First-principles data

- V3Fe2SiN in Fd-3m: r2SCAN calculated band gap 0.00 eV
- In2Ga5Sb3Te6 in F222: HSE06 calculated band gap 0.88 eV
- Ba₂AuP in Cmcm, #63: HSE06 calculated band gap 0.00 eV
- Zn₂SbAs in P2₁2₁2₁, #19: HSE06 calculated band gap 0.58 eV
- lanthanum molybdenum sulfide in R3̄, #148: r2SCAN calculated band gap 0.00 eV [measured: band gap 0 eV (Chevrel, a metal, no gap)]
- Li₄Al₃Ti₃Nb₅O₂₅ in Cm, #8: HSE06 calculated band gap 3.09 eV
- Zr3V5Si in C2/m: r2SCAN calculated band gap 0.00 eV
- BaRu₂O₈ in Fddd, #70: HSE06 calculated band gap 1.35 eV
- Cs5Ag2PO4 in P-42m: TASK calculated band gap 1.54 eV
- Bi₃SbO₇ in P1̄, #2: HSE06 calculated band gap 3.53 eV [measured: band gap 2.71 eV (powder, UV-vis diffuse reflectance)]
- In₂RhTa₃O₆F₁₂ in P3̄, #147: HSE06 calculated band gap 4.35 eV
- Li₅Ag₃Ti₄O₁₂ in C2/m, #12: HSE06 calculated band gap 3.37 eV
- Zn₂BeTe₃ in Cmc2₁, #36: DD-RSH-CAM with spin-orbit coupling calculated band gap 2.74 eV
- BaSn₅S₆ in P2₁, #4: HSE06 calculated band gap 1.73 eV
- Na4MgAlAs3 in P21/c: HSE06 calculated band gap 1.81 eV
- zavaritskite (bismuth oxyfluoride): HSE06 calculated band gap 4.50 eV [measured: band gap 3.64 eV (optical gap)]
- calcium plumbate in Pbam, #55: HSE06 calculated band gap 2.77 eV [measured: optical gap 2.94 eV (from a Tauc plot, at an unstated temperature, by diffuse reflectance, on a powder)]
- IrPS in Pmn2₁, #31: HSE06 calculated band gap 2.09 eV
- CaInGaO₄ in Pnma, #62: HSE06 calculated band gap 4.12 eV
- Zn₂Pt₂HfO₈ in Pnnm, #58: HSE06 calculated band gap 2.86 eV
- CdZnAs4 in Pc: HSE06 calculated band gap 1.62 eV
- K₂ZrSb₂Se₆ in C2/m, #12: HSE06 calculated band gap 1.71 eV
- CsHgAlTe₃ in C2/c, #15: r2SCAN calculated band gap 1.70 eV
- LiZnInAsP in P3m1, #156: r2SCAN calculated band gap 0.78 eV